Simulation summary

Crystal & Symmetry & System & Functional & Remark & Result & lab value \\
\hline
Zr$_{3}$N$_{3}$Br$_{2}$Cl & C2/m, No. 12 & - & HSE06 & - & computed band-gap energy 2.46 eV & - \\
Li$_{2}$CdCl$_{4}$(101) & Imma, No. 74 & - & r2SCAN+rVV10 & - & depth of the valence band maximum below the vacuum level in semilocal DFT 7.20 eV; semi-local DFT electron affinity (EA) 2.83 eV & - \\
BAs, doped with 10^19.2 cm⁻³ Be, grown at 825 °C with anion share 1 and 10^0 bar of hydrogen, annealed at 575 °C & - & - & VASP (PBEsol) & in holes, at the solubility limit & log₁₀(doping limit/cm⁻³) 19.72 & - \\
Pt6Pb2P & I4/mmm & - & r2SCAN & - & average volume per atom 18.0 Å3/atom & - \\
InSbO$_{4}$(100) & I4$_{1}$md, No. 109 & - & HSE06, with the vacuum from r2SCAN+rVV10 & - & HSE06 ionization potential 8.81 eV; HSE06 electron affinity 6.54 eV & - \\
SrAl$_{2}$S$_{4}$ & I-42d, No. 122 & - & HSE06 & - & computed band-gap energy 3.10 eV & - \\
GaAlPSe & P-3m1 & - & optB86b-vdW & - & mass density 3.76 g/cm3; decomposition energy (negative if stable) 6 meV/atom & - \\
TbScAl$_{4}$ & R-3m, No. 166 & hydrogen at an interstitial site (H$_{i}$) & r2SCAN & 4f moments left out & binding energy E$_{b}$ of one inserted H atom -0.05 eV; volume occupied by a single inserted H atom 1.8 Å3; M$_{tot}$(host cell + one H atom) − M$_{tot}$(host cell) 0.00 μ_B & - \\
Ni$_{2}$FeTe$_{2}$ & P2$_{1}$/m, No. 11 & - & r2SCAN & - & average volume per atom 18.6 Å3/atom & - \\
delafossite CuScO$_{2}$ & R-3m, No. 166 & - & HSE06 & - & magnetization M 0.00 μB/atom & - \\
YbAuBi & F-43m, No. 216 & - & r2SCAN+rVV10 & - & average volume per atom 26.5 Å3/atom & volume 26.74 Å³/atom (diffraction) \\
SrZnOS & P63mc & - & r2SCAN & - & mass density 4.35 g/cm3; decomposition energy (negative if stable) -3 meV/atom; cohesive energy 4.32 eV per atom & - \\
KLaRuSi(001) & P4/nmm, No. 129 & - & r2SCAN+rVV10 & - & surface energy per unit area 0.28 J m-2 & - \\
Ba$_{2}$N & R-3m, No. 166 & no spin & r2SCAN & - & mass density 4.49 g/cm3; cohesive energy 3.54 eV per atom; density of states at the Fermi level 0.579 per eV per atom & - \\
Ni$_{6}$SbTe$_{2}$ & I4mm, No. 107 & - & PBEsol & - & computed band-gap energy 0.00 eV & - \\
CsLiLu$_{2}$O$_{4}$ & R3m, No. 160 & - & r2SCAN & - & magnetization M 0.00 μB/atom & - \\